Calculated properties

tetragonal praseodymium oxychloride (100) surface [P4/nmm], slab thickness = 3.9 Å by LDA => work function 4.21 eV
silver (110) surface, slab thickness = 7.2 Å by rev-vdW-DF2 => work function 4.46 eV [observed: work function = 4.1 eV ((110) face, recommended value from a review of measurements)]
ScIn2GaN4 [R-3m], (11-20) surface, 8.0 Å film by LDA => work function 4.68 eV
cubic Au$_3$Cu intermetallic [Pm$\bar{3}$m], (111) facet, slab thickness = 4.6 Å by PBEsol (remark: doubtful) => work function 5.35 eV
L11 NiCu (10$\bar{1}$0) surface, slab thickness = 4.9 Å by LDA => work function 5.13 eV
Pt2Pd3 [Immm], (110) surface, 9.1 Å film by PBEsol => work function 5.54 eV
tetragonal rutile vanadium dioxide (001) surface, slab thickness = 5.7 Å by r2SCAN => work function 5.18 eV [observed: VO2 (P21/c): work function = 4.81 eV]
monoclinic TiMoAl$_6$ intermetallic [C2/m], (010) facet, slab thickness = 3.8 Å by LDA => work function 4.33 eV
monoclinic Nb$_4$As$_3$P (010) surface [Cm], slab thickness = 6.8 Å by WC => work function 4.14 eV
rhombohedral silver chromium disulfide (11$\bar{2}$0) surface [R3m], slab thickness = 3.5 Å by PBE => work function 4.84 eV
rhombohedral ZrTiN$_2$ (zirconium titanium nitride) [R$\bar{3}$m], (10$\bar{1}$0) facet, slab thickness = 3.6 Å by PBEsol => work function 3.01 eV
cubic iron (110) surface [Fm$\bar{3}$m], slab thickness = 12.0 Å by PBE (remark: doubtful) => work function 4.42 eV [observed: Fe (phase not stated): work function = 4.5 eV (single crystal, (110) face, stepped surface)]
CrB, (001) film, about 7 Å thick by PBE (remark: doubtful) => work function 4.60 eV
AuCuFe$_2$Bi$_2$ intermetallic, (001)-cut slab, approx. thickness 8 Å, Sb instead of the outermost Bi by PBEsol => work function 4.23 eV
orthorhombic WMo$_4$ intermetallic [Fmmm], (010) facet, slab thickness = 6.7 Å by PBEsol => work function 4.80 eV
BaNiS2 [P4/nmm], (100) surface, 4.4 Å film by PBEsol => work function 3.80 eV
NiAs-type RhBi (10$\bar{1}$0) surface, slab thickness = 7.2 Å by PBE => work function 4.20 eV
TaNbP2 [Imm2], (010) surface, 10.0 Å film by LDA => work function 4.90 eV
L12 scandium trialuminide (111) surface [Pm$\bar{3}$m], slab thickness = 11.8 Å by PBEsol => work function 4.34 eV
hcp Y [P63/mmc], (11-20) surface, 9.0 Å film by PBEsol => work function 3.04 eV [observed: Y (P63/mmc): work function = 3.1 eV (photoelectric measurement)]
HfSe2, neutral Se vacancy in a sheet, 36-atom cell by PBEsol => work function 4.78 eV
tetragonal WMoB$_2$ (tungsten molybdenum boride) [I$\bar{4}$m2], (100) facet, slab thickness = 6.2 Å by PBEsol => work function 4.60 eV
monoclinic Au$_3$CuSn$_4$ intermetallic [C2/m], (100) facet, slab thickness = 10.8 Å by LDA => work function 4.50 eV
orthorhombic platinum digermanide (010) surface [Pnnm], slab thickness = 15.5 Å by PBE => work function 4.61 eV
In [R-3m], (0001) surface, 5.7 Å film by PBE => work function 3.95 eV [observed: In (phase not stated): work function = 4.12 eV (polycrystal or average over low-index faces)]
tetragonal mercury telluride (100) surface [I$\bar{4}$m2], slab thickness = 5.9 Å by PBEsol => work function 5.01 eV [observed: HgTe (F-43m): work function = 5.9 eV]
BaMg2 [P63/mmc], (10-10) surface, 5.7 Å film by PBEsol => work function 2.50 eV
clinocervantite (antimony tetroxide), (001) facet, slab thickness = 6.5 Å by r2SCAN => work function 6.57 eV
FeB-type hafnium monosilicide (100) surface, slab thickness = 6.8 Å by r2SCAN+rVV10 => work function 2.86 eV
orthorhombic TaNbN$_2$ (tantalum niobium nitride) [Imm2], (100) facet, slab thickness = 8.7 Å by LDA => work function 4.50 eV
monoclinic SrCu$_2$N$_2$ (strontium copper nitride) [P2/m], (110) facet, slab thickness = 10.0 Å by PBE => work function 3.63 eV
ZrSnS$_2$Te$_2$, 2D sheet by r2SCAN (remark: doubtful) => work function 5.05 eV